DFT results

When KVWO6 (space group Cc) is calculated with DD-r2SCANH with spin-orbit coupling, the smallest vertical gap relative to the band gap Eg, both from DD-r2SCANH is 0.04 eV.
When Hf2ZrB2C2 (space group R-3m) (spin-orbit: if heavy) is calculated with the Boltzmann equation for a metal (on r2SCAN's electron-phonon coupling, with PBEsol's spin-orbit correction), the phonon contribution to the electrical resistivity at room temperature is 13.87 uOhm cm, the lowest principal value of ρe-ph at room temperature from r2SCAN with any correction for spin-orbit interaction is 12.70 uOhm cm, the resistivity anisotropy ρ_max/ρ_min (r2SCAN, with any spin-orbit correction) is 1.14, the r2SCAN electron mean free path at room temperature, including any spin-orbit correction is 18.6 nm, the r2SCAN Drude scattering time τ of electrons at room temperature, including any SOC correction is 21.7 fs and the r2SCAN resistivity of a square wire of width 8 nm at room temperature, including any spin-orbit correction is 40.8 uOhm cm.
When BiMn2O5 (space group Pbam) is calculated with r2SCAN+U, the K0 is 145 GPa. Experiment gives it a bulk modulus of 138 GPa (synchrotron powder XRD in diamond anvil cell).
When PdPbBi (space group I4mm) is calculated with DFT-r2SCAN, the formation enthalpy is -0.19 eV/atom.
We ran r2SCAN+rVV10 on RbCuHfTe3 (space group Cmcm) and found that its D_calc is 6.57 g/cc, its energy above the convex hull of competing phases is -14 meV atom⁻¹ and its energy of cohesion is 4.10 eV/atom.
When tantalum trisulfide (space group C2/m) is calculated with r2SCAN+rVV10, the spin polarization of the current (negative for minority spin) is 0.00 %, the r.m.s. velocity on the Fermi surface is 5.58 10⁵ m/s, the lowest Drude plasma frequency in any crystal direction is 0.36 eV, the resistivity–MFP product is 66.1 10⁻¹⁶ Ω m², the resistivity times electron mean free path along the axis where the product is smallest is 23.3 10⁻¹⁶ Ω m² and the plasma energy along the a direction is 0.61 eV.
When Sr3LaBi3 (space group R3c) (temperature: 600, bands: hse06, carriers: electrons, doping: 19) is calculated with perturbation theory (r2SCAN), the ε∞ used in AMSET is 12.2.
We ran r2SCAN, with independent particles on niobium monoxide (space group Pm-3m) and found that its thin-film extinction coefficient (k) at λ = 248 nm is 1.62 and its real part of the film's complex refractive index at 248 nm is 1.89.